linear response in PBEsol gives In5Ni2Pt in R-3m, rhombohedral a dimensionless e-ph coupling constant of 0.24. linear response in PBEsol predicts that AgCu4Sr in Cmmm, orthorhombic has a dimensionless e-ph coupling constant of 0.25. linear response in PBEsol predicts that AgH2Pd2 in P-3m1, trigonal has a dimensionless e-ph coupling constant of 0.42. linear response in PBEsol gives BeCaSi in P-6m2, hexagonal a dimensionless e-ph coupling constant of 0.38. linear response in PBEsol gives CuHLaSn in P-3m1, trigonal a dimensionless e-ph coupling constant of 0.35. linear response in PBEsol predicts that ThCr2Si2-type As2BaRh2 has a dimensionless e-ph coupling constant of 0.47. linear response in PBEsol gives Cd2La in P6/mmm, hexagonal a dimensionless e-ph coupling constant of 0.72. linear response in PBEsol predicts that LaIr2B2 in I4/mmm has a dimensionless e-ph coupling constant of 0.31. linear response in PBEsol gives B1 SSc a dimensionless e-ph coupling constant of 0.73. Experimentally, SSc (Fm-3m) has an electron–phonon coupling constant of 0.61 (rocksalt, ceramic, by McMillan's formula, specific heat with McMillan formula). linear response in PBEsol predicts that Lu2TaMoC4 in R-3m has a dimensionless e-ph coupling constant of 1.09. linear response in PBEsol predicts that Ti3C2N in P63/mmc has a dimensionless e-ph coupling constant of 0.38. linear response in PBEsol gives CNScTi in R3m, rhombohedral a dimensionless e-ph coupling constant of 0.24. linear response in PBEsol predicts that PbPdTe in P213 has a dimensionless e-ph coupling constant of 0.34. linear response in PBEsol predicts that B3C3Na2 in P-62m, hexagonal has a dimensionless e-ph coupling constant of 1.00. linear response in PBEsol predicts that In5LaRh in P4/mmm, tetragonal has a dimensionless e-ph coupling constant of 0.24. linear response in r²SCAN predicts that AlBeSc2 in Fm-3m, cubic has a dimensionless e-ph coupling constant of 0.25. linear response in PBEsol gives B4Ir3Rh2Sr2 in F222, orthorhombic a dimensionless e-ph coupling constant of 0.68. linear response in PBEsol gives N2SrTa in R-3m, rhombohedral a dimensionless e-ph coupling constant of 0.79. linear response in r²SCAN gives YRuH3 in Cmcm a dimensionless e-ph coupling constant of 0.60. linear response in PBEsol predicts that BaPdSb2 in Cmcm, orthorhombic has a dimensionless e-ph coupling constant of 0.36. linear response in PBEsol predicts that Ac2Cu2Se in R-3m has a dimensionless e-ph coupling constant of 0.44. linear response in PBEsol gives Cr3Si-type Mo3Si a dimensionless e-ph coupling constant of 0.41. linear response in PBEsol gives Ac3Sn in Pm-3m, cubic a dimensionless e-ph coupling constant of 0.76. linear response in PBEsol gives BaZn in Pm-3m, cubic a dimensionless e-ph coupling constant of 0.54.